Computed values

Formula & Symmetry & measured & Method & Remark & Result \\
\hline
AgMg$_2$InSe$_4$ & Pmn2$_1$ & - & at 0 K, r²SCAN+rVV10 & - & max. clamped EO coefficient r$_{ij}$ 2.15 pm/V; maximum n³r (clamped) 28.0 pm/V; constant-strain n³r normalised by the permittivity along the field for the most favourable direction 3.42 pm/V \\
ZnMnIn$_4$S$_8$ & Cm & - & r²SCAN+rVV10 with independent particles and HSE06's gap & - & polarization anisotropy of the absorption onset 0.06 eV; high-frequency dielectric constant ε$_∞$ in the independent-particle approximation 5.85; abs. coeff. (589 nm) 0.08 per μm \\
Pb2CoWO6 & C2/m & - & r²SCAN+U & - & magnetic moment 0.00 μ_B/atom \\
YTaC$_2$(10$\bar{1}$4) & R$\bar{3}$m & - & DFT-r2SCAN & - & workfunction 3.70 eV \\
NaCu$_3$As$_2$ & C2/m & - & r²SCAN+rVV10 & - & density 6.14 g/cm3; E$_{hull}$ (compound itself excluded from the hull) 18 meV atom⁻¹; cohesive energy 3.48 eV/atom; total DOS at the Fermi energy 0.24 per eV per atom \\
YPdPb & P-62m & - & DFT-r2SCAN & - & modulus of rigidity (G) 40 GPa; Young's modulus 105 GPa \\
PtSe(101) & P4$_2$/mmc & - & DFT-r2SCAN & - & valence band maximum below the vacuum level 5.41 eV \\
Ra$_3$Ga$_3$N$_5$ & C2/c & - & DFT-r2SCAN & - & theoretical band gap 1.33 eV \\
Ho2O2(CN2) & P-3m1 & - & r²SCAN+rVV10 & 4f moments left out & magnetic moment 0.00 μ_B/atom \\
SrNb$_6$O$_{16}$ & Amm2 & - & DFT-r2SCAN & - & density 5.04 g/cm3; E$_{hull}$ (compound itself excluded from the hull) 19 meV atom⁻¹; cohesive energy 6.70 eV/atom \\
KTaO3 & Pm-3m & - & DFT-HSE06 & - & magnetic moment 0.00 μ_B/atom \\
wurtzite-stannite Ag$_2$HgSnSe$_4$ & - & - & r²SCAN+rVV10 & - & visible light transmittance of a film 10 nm thick 58 %; −ε$_1$/ε$_2$ at 633 nm 0.00; R(633 nm) 28 %; absolute reflectance anisotropy between polarizations at 633 nm 3 points; red-green coordinate a* minus yellow-blue coordinate b* 5.7 \\
Y$_8$P$_4$S$_3$ & C2/m & - & DFT-r2SCAN & - & volume per atom 23.3 Å³/atom \\
Sr2Sc2Ge2O & I4/mmm & - & DFT-HSE06 & - & magnetic moment 0.00 μ_B/atom \\
Sc$_4$Sb$_3$Te & Pm$\bar{3}$m & - & r²SCAN+rVV10 & - & r2SCAN full-QHA average linear CTE at 300 K 11.7 10⁻⁶/K; percentage of the positive CTE contribution offset by negative-Grüneisen modes at 300 K (r2SCAN+vdW) 2 % \\
YPdAl & Pnma & - & r²SCAN, from the optical spectrum & - & intraband plasma frequency 3.50 eV \\
Ba2NiUO6 & Fm-3m & - & r²SCAN+U & - & MFP above which phonons contribute half of κ$_L$ at 300 K from the Boltzmann transport equation with r²SCAN+U 8.9 nm; four-phonon contribution to the total scattering rate of heat-carrying phonons at 300 K (BTE, r2SCAN+U) 12.0 %; ratio of polycrystalline (50 nm grains) to single-crystal lattice thermal conductivity at 300 K in r2SCAN+U 72.6 % \\
Cu$_2$BeSiTe$_4$ & I$\bar{4}$ & - & HSEsol & - & volume per atom 24.4 Å³/atom \\
Na$_3$BP$_2$ & P2$_1$/c & - & Boltzmann equation in r²SCAN & - & Wigner coherence term as a fraction of the total lattice thermal conductivity at 300 K (r2SCAN, Boltzmann transport) 36.23 %; r2SCAN Boltzmann-transport lattice thermal conductivity anisotropy (highest/lowest direction) at 300 K 1.37; smallest principal value of the lattice thermal conductivity tensor at 300 K from the Boltzmann transport equation with r²SCAN 0.87 W m⁻¹ K⁻¹; average phonon broadening relative to mode frequency at 300 K from the BTE with the r2SCAN functional 5.56 %; orientation-averaged phonon thermal conductivity at 300 K from r²SCAN Boltzmann transport calculations 1.00 W m⁻¹ K⁻¹ \\
monazite-type BiPO4 & P21/c & band gap 3.87 eV (powder, diffuse reflectance) & DFT-HSE06 & - & theoretical band gap 5.35 eV \\
FeCo2 & P4/mmm & - & DFT-r2SCAN & - & red-green coordinate a* minus yellow-blue coordinate b* 3.4 \\
Zn3In2Te6 & Cm & - & DFT-r2SCAN & - & density 5.58 g/cm3; E$_{hull}$ (compound itself excluded from the hull) 14 meV atom⁻¹; cohesive energy 2.59 eV/atom \\
lithium hexahydroaluminate (Li$_3$AlH$_6$) & R$\bar{3}$ & - & DFT-r2SCAN & - & largest principal value of the r2SCAN BTE lattice thermal conductivity tensor at 300 K 6.95 W m⁻¹ K⁻¹ \\
tetrasulphur dinitride (S$_4$N$_2$) & P4$_2$nm & - & DFT-HSE06 & - & theoretical smallest direct band-gap energy E$_g$,dir 2.29 eV \\